hybrid DFT (HSE06) predicts that Al4SiGe3P4 (space group Cm) has a formation energy per atom of -0.42 eV atom⁻¹.
Experiment gives LaFeO3 (Pnma) a formation enthalpy of -1351 kJ/mol, or -2.801 eV/atom (compiled experimental thermochemistry). DFT (LDA) gives rhombohedral LaFeO3 (space group R-3c) (remark: doubtful: it includes the strain energy of another functional's geometry) a formation energy per atom of -2.65 eV atom⁻¹.